MACE-MPA-0 (machine-learned potential) predicts that monoclinic TiAl3N4 (Pm) has a mean atomic volume of 11.0 Å^3/atom.
DFT (PBE) gives δ3-MoN (-1% biaxial strain in the (0001) plane) a mean atomic volume of 10.0 Å^3/atom. Experimentally, unstrained MoN (P63mc) has a volume of 10.01 Å³/atom (diffraction).
DFT (r2SCAN) gives monoclinic Bi4O3S3 (P2/m) a mean atomic volume of 20.8 Å^3/atom.
DFT (PBE) predicts that hexagonal Na2SeO (P-6m2) (at 5 GPa) has a mean atomic volume of 17.2 Å^3/atom.
GFN1-xTB (tight binding) predicts that monoclinic In2GaAlN4 (Cm) (+0.75% uniaxial strain along [100]) has a mean atomic volume of 14.8 Å^3/atom.
DFT (PBEsol) predicts that cubic La2MnNiO6 (Fm-3m) has a mean atomic volume of 11.1 Å^3/atom.
PBE+D3(BJ) predicts that orthorhombic ordered W0.75Mo0.25Se2 (Pmm2) (-1.5% uniaxial strain along [010]) has a mean atomic volume of 19.6 Å^3/atom.
DFT-LDA gives rhombohedral ScCl3 (R-3) (+4.5% biaxial strain in the (0001) plane) a mean atomic volume of 25.2 Å^3/atom. As measured, unstrained ScCl3 (R-3) has a volume of 26.11 Å³/atom (293 K, diffraction).
optB88-vdW predicts that CoAl2Ni (Cm) has a mean atomic volume of 12.2 Å^3/atom.
DFT (PBEsol) gives C15 Au2Pb (+1.2% biaxial strain in the (110) plane) a mean atomic volume of 21.2 Å^3/atom. As measured, unstrained Au2Pb (Fd-3m) has a volume of 20.75 Å³/atom (diffraction).
DFT (PBEsol) predicts that trigonal GeHfO4 (P-3m1) (P3m1 order with 38% unlike pairs) has a mean atomic volume of 25.1 Å^3/atom. In the lab, GeHfO4 (I41/a) shows a volume of 10.34 Å³/atom (diffraction).
DFT (PBEsol) predicts that tetragonal Cs2ZnSnI6 (P4/m) has a mean atomic volume of 40.7 Å^3/atom.
DFT (PBE) gives orthorhombic ordered W0.75Mo0.25O3 (Pmmm) (-0.5% uniaxial strain along [100]) a mean atomic volume of 13.9 Å^3/atom.
DFT (r2SCAN) predicts that SiGa (F-43m) (remark: doubtful) has a mean atomic volume of 21.9 Å^3/atom.
PET-OMat-S (machine-learned potential) gives orthorhombic ordered Sn0.25Si0.75 (Fmm2) a mean atomic volume of 25.1 Å^3/atom.
vdW-DF-cx predicts that tetragonal Hg2PbP2 (P-4m2) has a mean atomic volume of 23.1 Å^3/atom.